Calculated properties

ordered TiSn₀.₅Ge₀.₅O₄ in P1̄ by PBE -> electron effective mass m* 1.08 m₀
PtTiSiGe in Pmn2₁ by PET-OMAD-S (machine-learned potential) (remark: without LO-TO splitting) -> highest Γ-point phonon frequency 375 cm⁻¹
Hf₃S₂Se₃Te in P3m1, neutral Li interstitial defect, 36-atom cell, from the pure elements by PBE+D3(BJ) -> defect formation enthalpy ΔHf -1.7 eV
TiO2-II in Pbcn, (001) surface, 4.9 Å film by PBEsol -> EA 4.5 eV [observed: TiO2 (phase not stated): electron affinity = 4 eV]
tetragonal rutile vanadium dioxide(100) slab, 6.9 Å film by PBE -> mean distance to the closest neighbouring atom 1.845 Å, geometric slab thickness excluding atomic radii 6.551 Å, minimum distance between any two atoms 1.790 Å
MnP-type cobalt arsenide(010) slab, 5.1 Å film by PW91 -> D(E) averaged from about 0.4 eV below to about 0.4 eV above EF 0.931 states/eV per atom
lithium thiogallate(110) slab in I4̄2d, 6.0 Å film by PBE -> surface formation energy 0.5 J/m²
B1 lanthanum monotelluride, Y dopant on a La site, 1 in 16 by PBE -> substitution energy E_sub 0.6 eV
AlGa₂As₃(100) slab in I4̄m2, 8.1 Å film by LDA -> ionization energy 5.1 eV
Ga2TeSe in P3m1 by PBE+D3(BJ) -> computed direct gap Eg,dir 0.320 eV [observed: GaTe0.5Se0.5 (alloy, monoclinic, C2/m): band gap = 1.8 eV (nanostructure, photoluminescence)]
VGaAg₂Te₄ in I4̄, neutral vanadium vacancy, 32-atom cell, from the pure elements by LDA (remark: doubtful) -> defect formation enthalpy ΔHf 0.0 eV
wurtzite ZnO in P63mc, (10-10) surface, 8.5 Å film by PBE0@PBE -> computed direct gap Eg,dir 3.375 eV [observed: bulk ZnO (wurtzite, P63mc): band gap = 3.35 eV (300 K, direct)]
Nb₂CSn MAX phase by PBE -> D(E) averaged from about 0.4 eV below to about 0.4 eV above EF 0.476 states/eV per atom
4H-silicon carbide(101̄0) slab, 5.3 Å film, hydrogen-capped by HSE06@PBE -> EA 1.5 eV
L11 CuNi(112̄0) slab, 8.8 Å film by PBE -> net magnetic moment μ 0.2 μB/atom
zinc-blende indium antimonide(110) slab in F4̄3m, 11.7 Å film by PBEsol -> EA 4.0 eV [observed: electron affinity = 4.59 eV (single crystal, (110) face, photoelectric threshold minus gap)]
FeB-type titanium monosilicide(010) slab in Pnma, 7.3 Å film by PBEsol -> D(E) averaged from about 0.2 eV below to about 0.2 eV above EF 0.708 states/eV per atom
BiIn₇Au₄ in Amm2, Sn dopant on an In site (site 5 of 5), 7.14% Sn by PBE -> unit-cell parameter a 4.756 Å, unit cell dimension b 9.581 Å, c lattice constant 13.44 Å, average distance from the dopant site to its 4 nearest neighbors 2.914 Å, relative change in mean atomic volume 0.433 %
TaSe2, Cl substituting for Se in a sheet, 7.14% Cl by LDA -> D(E) averaged from about 0.4 eV below to about 0.4 eV above EF 0.612 states/eV per atom
SnPtSSe3 in P3m1, neutral Sn-on-Se antisite (site 3 of 3), 24-atom cell by PBE+D3(BJ) -> mean radial displacement of the defect's first coordination shell (positive outward) 0.017 Å, max. displacement of host atoms 0.217 Å
GaScO₃(100) slab in C2/m, 6.3 Å film by MACE-MPA-0 (machine-learned potential) -> surface formation energy 0.5 J/m²
C15 PrMg₂ by r2SCAN -> D(E) averaged from about 0.4 eV below to about 0.4 eV above EF 1.700 states/eV per atom, near-EF spin polarization 57.09 %, maximum site-projected spin moment 2.477 μ_B [observed: ordered moment = 2 μB (for Pr, neutron powder diffraction)]
Pb₂GaHg₂Pt in R3̄m, Ge dopant on a Ga site, 1 in 4 by r2SCAN (remark: doubtful: it includes the strain energy of another functional's geometry) -> substitution energy E_sub 0.5 eV
ordered Mg₀.₆Zn₀.₄O(001) slab in Immm, 15.1 Å film by r2SCAN -> EA 4.1 eV
molybdenum in Im3̄m, substitutional Ta dopant, 1 in 32 by PET-MAD-S 1.6 (machine-learned potential) -> substitution energy E_sub -0.5 eV
InGa2P3 in Cmc21 by PBEsol -> atomic volume 22 A^3/atom
MoHfSi in Pnma by PBEsol -> D(E) averaged from about 0.4 eV below to about 0.4 eV above EF 0.432 states/eV per atom
CuH₂AsO₄ in Pna2₁ by PBE -> unit-cell parameter a 7.155 Å, unit cell dimension b 8.188 Å, c lattice constant 7.088 Å
SnVS₄ in P2/m by PBE+D3(BJ) -> net magnetic moment μ 0.1 μB/atom
Sc₂SeTe₂, Ge dopant on a Sc site (3-fold site) in a sheet, 12.5% Ge by r2SCAN+rVV10 (remark: doubtful) -> vacuum work function 6.0 eV
MgSc2Ga2 in P4/mbm, neutral Mg-on-Sc antisite, 30-atom cell by PBEsol -> mean radial displacement of the defect's first coordination shell (positive outward) 0.018 Å, max. displacement of host atoms 0.043 Å
ordered W₀.₂Mo₀.₈ in Fmmm by EAM (force field) -> atomic volume 16 A^3/atom